crystal & symmetry & case & method & volume per atom [A^3/atom] & lab value \\
\hline
cubic diamond (carbon) & - & (001) biaxial strain, ε = +0.8% & GFN1-xTB (tight binding) & 5.6 & unstrained C (Fd-3m): volume 5.67 Å³/atom (303 K, diffraction) \\
B2AsSb & P-4m2 & at 8 GPa & r2SCAN meta-GGA & 15.0 & - \\
In2AlPAs2 & I-4m2 & - & GGA-PBE & 26.3 & - \\
IrPtAl2 & P4/mmm & - & GGA-PBEsol & 13.9 & - \\
AuAg2In & P-3m1 & - & GGA-PBEsol & 18.2 & - \\
Ag2InSn & P4/mmm & - & GGA-PBE & 21.8 & - \\
beta′-CuZn & - & at 12 GPa & PBE+D3 & 11.5 & CuZn (Pm-3m) at ambient pressure: volume 12.77 Å³/atom (diffraction) \\
zinc-blende cadmium sulfide & F-43m & - & MS2 & 25.3 & volume 24.81 Å³/atom (diffraction) \\
niccolite (nickel arsenide) & - & (0001) biaxial strain, ε = -1% & revPBE & 14.9 & unstrained NiAs (P63/mmc): volume 14.07 Å³/atom (diffraction) \\
TaNbC2 & P4/mmm & - & GGA-PBEsol & 11.0 & - \\
B2 CuPd & - & - & GGA-PBEsol & 13.0 & volume 13.34 Å³/atom (diffraction) \\
Nb6SnPb & Pm-3 & - & PET-MAD-S 1.6 (machine-learned potential) & 19.0 & - \\
SrAu2Si2 & I4/mmm & - & LAK & 20.5 & volume 19.36 Å³/atom (diffraction) \\
TiVMoC2 & R3m & - & PET-OMat-S (machine-learned potential) & 11.2 & - \\
NaCl-type strontium selenide & - & uniaxially strained by -0.75% along [001] & GGA-PBE & 31.3 & unstrained SrSe (Fm-3m): volume 30.23 Å³/atom (diffraction) \\
Ga3PSb2 & Imm2 & - & PET-OMAD-S (machine-learned potential) & 25.3 & - \\
defect chalcopyrite mercury gallium selenide & - & - & PET-OMAD-S (machine-learned potential) & 25.3 & - \\
lanthanum lutetium oxide & P-6m2 & - & DFT-LDA & 19.2 & - \\
Ta2AgAl5 & P4/mmm & - & r2SCAN meta-GGA & 16.2 & - \\
TaMo3 & Fm-3m & - & GGA-PBEsol & 15.8 & - \\
La3LuS4 & Pm-3m & - & PET-OMat-S (machine-learned potential) & 24.1 & - \\
SiGe & P-6m2 & - & GFN1-xTB (tight binding) & 23.2 & - \\
zinc silicon nitride & R-3m & (0001) biaxial strain, ε = -0.8% & GGA-PBEsol & 8.4 & - \\
rock-salt hafnium nitride & - & (110) biaxial strain, ε = -1.2% & r2SCAN meta-GGA & 11.4 & unstrained HfN (Fm-3m): volume 11.53 Å³/atom (diffraction) \\
cubic BAs & F-43m & at 10 GPa & GGA-PBE & 13.0 & BAs (F-43m) at ambient pressure: volume 13.63 Å³/atom (diffraction) \\
delafossite copper aluminum oxide & R-3m & at 8 GPa & PET-OMAD-S (machine-learned potential) & 9.5 & CuAlO2 (R-3m) at ambient pressure: volume 10.04 Å³/atom (diffraction) \\
CsCl-type RhIn & - & - & GGA-PBE & 16.9 & volume 16.32 Å³/atom (diffraction) \\
Na7LiO4 & P-43m & - & PET-OMAD-S (machine-learned potential) & 13.5 & - \\
CuNiAl2 & Fm-3m & - & DFT-LDA & 11.9 & - \\
CoMoSi4 & P4/mmm & - & GGA-PBE & 12.8 & - \\
SrRh2 & Fd-3m & - & PET-OMAD-S (machine-learned potential) & 18.4 & - \\
wurtzite indium nitride & P6_3mc & at 3 GPa & PET-OMAD-S (machine-learned potential) & 15.2 & InN (P63mc) at ambient pressure: volume 15.39 Å³/atom (diffraction) \\